Simulation summary

At the r2SCAN level, Heusler Ru2TiSn (Fm-3m) shows a volume of 15 Å³ per atom.
According to HSE06, Bi4GeTe7 (P-3m1) has a volume of 35 Å³ per atom.
According to r2SCAN+rVV10, fergusonite lanthanum niobate has a volume of 14 Å³ per atom. Experimentally, it has a volume of 13.95 Å³/atom (diffraction).
At the r2SCANh level, hessite (silver(I) telluride) shows a volume of 23 Å³ per atom. In the lab, Ag2Te (P21/c) shows a volume of 22.61 Å³/atom (diffraction).
According to PBE+D3, θ-copper dialuminide (No. 140) has a volume of 14 Å³ per atom. In experiments on CuAl2 (I4/mcm), the volume is 14.96 Å³/atom (diffraction).
According to LDA, sphalerite-type cadmium selenide has a volume of 27 Å³ per atom. As measured, CdSe (P63mc) has a volume of 28.05 Å³/atom (diffraction).
At the vdW-DF3-opt2 level, AgCd2GaS4 (No. 31) shows a volume of 23 Å³ per atom. Experimentally, AgCd2GaS4 (Pmn21) has a volume of 23.30 Å³/atom (293 K, diffraction).
According to r2SCAN+D3, ScSI (No. 59) has a volume of 30 Å³ per atom.